{"formula": "WRe₂B", "sg": "Cmcm, #63", "xc": "r²SCAN", "bulk modulus [GPa]": 378}
{"formula": "BaPdSb₂", "sg": "Cmcm, #63", "xc": "r²SCAN", "bulk modulus [GPa]": 60}
{"formula": "YHfSn", "sg": "I4/mmm, #139", "xc": "r²SCAN", "bulk modulus [GPa]": 81}
{"formula": "PtSn4", "sg": "Ccce", "xc": "r²SCAN+rVV10", "bulk modulus [GPa]": 76}
{"formula": "La5Ni6In11", "sg": "Cmmm", "xc": "r²SCAN", "bulk modulus [GPa]": 80}
{"formula": "SrTh₂Te₅", "sg": "P2₁/c, #14", "xc": "r²SCAN+rVV10", "bulk modulus [GPa]": 47}
{"formula": "LaAg₄Ga₂", "sg": "Cmmm, #65", "xc": "r²SCAN", "bulk modulus [GPa]": 86}
{"formula": "CsPN₂", "sg": "Cmce, #64", "xc": "r²SCAN", "bulk modulus [GPa]": 31}
{"formula": "Sr₄Pd₅As₃", "sg": "P6̄m2, #187", "xc": "r²SCAN", "bulk modulus [GPa]": 70}
{"formula": "Hf₆NiAl₂", "sg": "P6̄2m, #189", "xc": "r²SCAN", "bulk modulus [GPa]": 126}
{"formula": "Y₂ZrO₅", "sg": "Pnma, #62", "xc": "r²SCAN", "bulk modulus [GPa]": 126}
{"formula": "Hf₄NbN₅", "sg": "I4/m, #87", "xc": "r²SCAN", "bulk modulus [GPa]": 287}
{"formula": "NbGa3", "sg": "I4/mmm", "xc": "r²SCAN", "bulk modulus [GPa]": 137}
{"formula": "TaPd", "sg": "P4/nmm, #129", "xc": "r²SCAN", "bulk modulus [GPa]": 221}
{"formula": "GaSbO₄", "sg": "Cmmm, #65", "xc": "r²SCAN", "bulk modulus [GPa]": 210}
{"formula": "KAuSe", "sg": "Cmcm, #63", "xc": "r²SCAN", "bulk modulus [GPa]": 16}
{"formula": "In2SnTe", "sg": "I-42d", "xc": "r²SCAN+rVV10", "bulk modulus [GPa]": 39}
{"formula": "AgCuHgSnTe4", "sg": "I-4", "xc": "r²SCAN+rVV10", "bulk modulus [GPa]": 48}
{"formula": "half-Heusler ErNiBi", "sg": "F-43m", "xc": "r²SCAN+rVV10", "bulk modulus [GPa]": 96}
{"formula": "CaCu3Ti4O12", "sg": "Im-3", "xc": "r²SCAN+U", "bulk modulus [GPa]": 227, "observed": "bulk modulus = 212 GPa (powder, energy-dispersive X-ray diffraction to 46 GPa at room temperature)"}
{"formula": "Sr₂TaNb₄O₉", "sg": "P4/mmm, #123", "xc": "r²SCAN", "bulk modulus [GPa]": 199}
{"formula": "TiSnSb", "sg": "Fddd, #70", "xc": "GGA-PBEsol", "bulk modulus [GPa]": 95}
{"formula": "CsGdCdSe₃", "sg": "Cmcm, #63", "xc": "r²SCAN", "bulk modulus [GPa]": 24}
{"formula": "ordered RhIn₀.₇₅Ga₀.₂₅", "sg": "P4/mmm, #123", "xc": "r²SCAN+rVV10", "bulk modulus [GPa]": 187}
{"formula": "TiNb4In", "sg": "Cmmm", "xc": "r²SCAN", "bulk modulus [GPa]": 145}
{"formula": "pyrochlore Er₂Pt₂O₇", "xc": "r²SCAN", "bulk modulus [GPa]": 217}
{"formula": "ordered HgGeAs₁.₅P₀.₅", "sg": "C2, #5", "xc": "r²SCAN+rVV10", "bulk modulus [GPa]": 67}
{"formula": "Fe₁₃Ge₃", "sg": "Pm3̄m, #221", "xc": "r²SCAN", "bulk modulus [GPa]": 148}
{"formula": "Mn₂TiS₄", "sg": "Cm, #8", "xc": "r²SCAN", "bulk modulus [GPa]": 59}
{"formula": "D024 HfPd3", "sg": "P63/mmc", "xc": "r²SCAN", "bulk modulus [GPa]": 196}
{"formula": "ordered Mg₀.₅Cd₀.₅Te₀.₅Se₀.₅", "sg": "R3m, #160", "xc": "r²SCAN", "bulk modulus [GPa]": 43}
{"formula": "LiCoMnO₄", "sg": "Imma, #74", "xc": "r²SCAN", "bulk modulus [GPa]": 161}